At the hybrid DFT (HSE06) level, cubic perovskite CsSrCl3 shows a volume of 37.0 Å³/atom.

According to DFT (r2SCAN), ZrNiBi [F-43m] has a volume of 20.2 Å³/atom.

According to DFT (r2SCAN), Sc3Ti2Sn3 [P63/mcm, hexagonal] has a volume of 21.6 Å³/atom.

According to r²SCAN+rVV10, NaIn5Se8 [F-43m, cubic] has a volume of 26.8 Å³/atom.

According to hybrid DFT (HSE06), AlP [P42/mnm, tetragonal] has a volume of 21.5 Å³/atom.

According to DFT (r2SCAN), Fe2CoNi [Fm-3m] has a volume of 11.5 Å³/atom.

According to r²SCAN+D4, LiGaS2 [Pna21, orthorhombic] has a volume of 19.8 Å³/atom. In experiments on LiGaS2 (Pna21), the volume is 19.90 Å³/atom (diffraction).

According to r²SCAN+rVV10, Sn5Sb2Te8 [P-3m1, trigonal] has a volume of 32.0 Å³/atom.

According to DFT (r2SCAN), K3Ni2Cl2F5 [I4/mmm] has a volume of 16.2 Å³/atom.

According to DFT (r2SCAN), Zn3MnS4 [P3m1, trigonal] has a volume of 20.1 Å³/atom.

According to hybrid DFT (HSE06), RbBa2CuC6 [P-6m2, hexagonal] has a volume of 30.1 Å³/atom.

At the r²SCAN+U level, Co3Se4O10Cl2 [C2/m, monoclinic] shows a volume of 15.0 Å³/atom.

At the r²SCAN+rVV10 level, GeSbI2 [P-3m1, trigonal] shows a volume of 35.5 Å³/atom.

According to DFT (r2SCAN), zinc-blende HgS has a volume of 26.0 Å³/atom. In experiments on it, the volume is 25.05 Å³/atom (diffraction).

According to r²SCANh, Cu8B24S13 [P1, triclinic] has a volume of 12.5 Å³/atom.

At the r²SCAN+rVV10 level, CsRbO [Pnma, orthorhombic] shows a volume of 27.8 Å³/atom.

According to r²SCAN+rVV10, CsGdZnSe3 [Cmcm, orthorhombic] has a volume of 30.1 Å³/atom. In the lab, it shows a volume of 30.14 Å³/atom (153 K, diffraction).

At the hybrid DFT (HSE06) level, Tl2CdSnTe4 [I-42m, tetragonal] shows a volume of 34.0 Å³/atom. Experiment gives it a volume of 32.02 Å³/atom (175 K, diffraction).

At the r²SCAN+U level, Fe3Cr3O8 [R-3m, rhombohedral] shows a volume of 10.6 Å³/atom.

At the r²SCAN+rVV10 level, Cs3TlV2O6F2 [P-3m1] shows a volume of 20.6 Å³/atom.

At the DFT (r2SCAN) level, Mn4GeSb3 [P63/mmc, hexagonal] shows a volume of 20.5 Å³/atom.

At the r²SCAN+rVV10 level, RbPb2Ta3O10 [P4/mmm, tetragonal] shows a volume of 14.7 Å³/atom.

According to DFT (r2SCAN), V2O5 [I213, cubic] has a volume of 29.0 Å³/atom. When V2O5 (Pmmn) is measured, the volume is 12.91 Å³/atom (diffraction).

At the DFT (r2SCAN) level, RbRuO3 [P63/mmc, hexagonal] shows a volume of 16.4 Å³/atom.